How well do first-principles methods describe Mg2Au (Pnma)?

Volume. Calculations give 18.99 Å³/atom with r2SCAN, 19.47 Å³/atom with PBE and 18.98 Å³/atom with the learned potential PET-MAD, at its own relaxed structure and not DFT's. Measurements give 19.01 Å³/atom (diffraction).